First-principles data

Task: estimate the MACE-MPA-0 (machine-learned potential) result for MgNi4S6 (#148).
Answer: bulk modulus K 98 GPa

Q: What does PET-OMat-S (machine-learned potential) give for TiSiC2 (P63mc)?
A: The lowest zone-centre optic mode frequency (negative when imaginary) is 86.71 cm-1.

Task: estimate the DFT (PBEsol) result for a sheet of NiIBr (+2% biaxial strain in its plane).
Answer: largest local spin magnetic moment μ_spin 1.265 μ_B, strain energy 5.826 meV atom⁻¹ and mean in-plane stress (σ_xx + σ_yy)/2 (negative in compression) 1.159 N/m

Q: What does PET-OMat-S (machine-learned potential) give for HfAlTaN3 (P3m1)?
A: The E_f is -1.25 eV atom⁻¹.

Task: estimate the GFN1-xTB (tight binding) result for ST12 germanium.
Answer: lowest zone-centre optic mode frequency (negative when imaginary) 52.69 cm-1

Task: estimate the DFT-LDA result for an ultrathin sheet of Zn4Se3Te (remark: doubtful).
Answer: electron affinity χ 3.96 eV

Task: estimate the PET-OMAD-S (machine-learned potential) result for Nb2CrN3 (#187) (at p = 4 GPa).
Answer: volume 9.7 A^3/atom

Q: What does PBE+U give for BaSrCo2F8 (P21/m)?
A: The volume is 15.2 A^3/atom.

Task: estimate the DFT (PBEsol) result for Pb2HfNbO6 (I4mm).
Answer: volume 13.6 A^3/atom

Q: What does DFT (PBEsol) give for L10 MnPd (P4/mmm) (+3% shear strain between [100] and [001])?
A: The magnetic moment per atom is 0.00 μ_B/atom.

Task: estimate the DFT (PBE) result for zinc silicon nitride (#160) (remark: without LO-TO splitting).
Answer: highest phonon wavenumber at q = 0 (without LO–TO splitting) 985 cm-1

Q: What does DFT (PBEsol) give for La4Mn3FeSi4 (#25)?
A: The unit-cell parameter a is 4.040 Å, the b-axis length is 8.036 Å, the c-axis lattice parameter is 7.258 Å, the theoretical density is 6.261 g/cm^3 and the mean nearest-neighbor separation is 2.573 Å.

Q: What does HSE03 give for In2GaAlO6 (#146)?
A: The theoretical E_gap is 3.53 eV.

Q: What does r2SCAN meta-GGA give for Ru7Rh2Pt5 (#156) ((10-10) plane strained biaxially by +1.6%)?
A: The N(E) within ~0.4 eV of E_F is 1.179 states/eV per atom, the strain energy is 10.78 meV atom⁻¹ and the ⟨σ_∥⟩ (tension positive) is 7.420 GPa.

Q: What does DFT (PBE) give for CdSnSiGeO7 (#1) ((001) plane strained biaxially by +2%)?
A: The strain energy is 5.934 meV atom⁻¹ and the ⟨σ_∥⟩ (tension positive) is 3.764 GPa.

Task: estimate the HSE03 result for ZrTi3O8 (#21) ((010) plane strained biaxially by +2.4%).
Answer: theoretical minimum direct band gap 3.276 eV

Q: What does DFT-LDA give for HfPtSe2Te2 (#6) (remark: doubtful: it includes the strain energy of another functional's geometry)?
A: The E_f is -0.66 eV atom⁻¹.

Task: estimate the DFT (PBE) result for cubic strontium hafnate.
Answer: m_e* 0.49 m₀

Q: What does r2SCAN+rVV10 give for gray arsenic (#166)?
A: The bulk modulus K is 44 GPa.
When it is measured, the bulk modulus is 41.2 GPa (single crystal, single-crystal X-ray diffraction in helium at room temperature).

Q: What does DFT (PBEsol) give for Li4PCl (R-3m) (-1.5% biaxial strain in the (0001) plane) (remark: without LO-TO splitting)?
A: The highest phonon wavenumber at q = 0 (without LO–TO splitting) is 499 cm-1.

Q: What does DFT (PBEsol) give for orthorhombic calcium chloride (#58) ((100) plane strained biaxially by -1%) (remark: without LO-TO splitting)?
A: The highest phonon wavenumber at q = 0 (without LO–TO splitting) is 250 cm-1.

Task: estimate the PET-OMAD-S (machine-learned potential) result for In4PO4I (#12) (uniaxial strain ∥ [100]: +2%).
Answer: volume 19.0 A^3/atom

Q: What does r2SCAN meta-GGA give for Ba2ZrSnO6 (Fm-3m)?
A: The volume is 14.5 A^3/atom.

Task: estimate the RPBE result for Ti2Ta2VN5 (#107).
Answer: theoretical E_gap 0.00 eV

Q: What does rSCAN give for an ultrathin sheet of ScFeCl6 (both in-plane lattice constants changed by -1%)?
A: The magnetic moment per atom is 0.62 μ_B/atom.

Task: estimate the DFT (PBEsol) result for NbHf2C2N (P3m1).
Answer: theoretical density 11.67 g/cm^3, mean nearest-neighbor separation 2.240 Å, unit-cell parameter a 3.204 Å, c-axis lattice parameter 7.809 Å and average Nb-site bond length (6 nearest neighbors) 2.239 Å

Task: estimate the DFT (PBE) result for NbFe6Pb6 (#191) (remark: doubtful: it includes the strain energy of another functional's geometry).
Answer: E_f 0.45 eV atom⁻¹

Task: estimate the DFT-LDA result for Li2ZnSnS4 (I-42m).
Answer: volume 20.1 A^3/atom

Task: estimate the HSE06@PBE result for magnesium iodide (#194).
Answer: theoretical minimum direct band gap 2.588 eV

Q: What does SCAN give for Sc3CoC4 (#71) (uniaxial strain ∥ [100]: -3%)?
A: The N(E) within ~0.2 eV of E_F is 0.355 states/eV per atom.

Task: estimate the rev-vdW-DF2 result for Cd5SeTe4 (#139).
Answer: bulk modulus K 51 GPa

Task: estimate the r2SCAN meta-GGA result for YRh2Si2 (I4/mmm).
Answer: N(E) within ~0.2 eV of E_F 0.411 states/eV per atom